As measured, unstrained YTaO4 (P2/c) has a volume of 12.21 Å³/atom (diffraction).
Q: What does GGA-PBEsol give for M'-YTaO₄ (+1.5% biaxial strain in the (100) plane)?
A: The volume is 12.3 A^3/atom.

Task: estimate the GGA-PBEsol result for monoclinic Ag₃Cu₃Sn₂ in Pm, monoclinic (+0.8% uniaxial strain along [001]).
Answer: volume 16.2 A^3/atom

Q: What does GGA-PBEsol give for Sc2MoN2O2 in P-6m2?
A: The volume is 11.9 A^3/atom.

Q: What does SevenNet-0 (machine-learned potential) give for rhombohedral Li₄In₂GaAs in R3̄m, rhombohedral (+1.6% uniaxial strain along [11-20])?
A: The volume is 17.9 A^3/atom.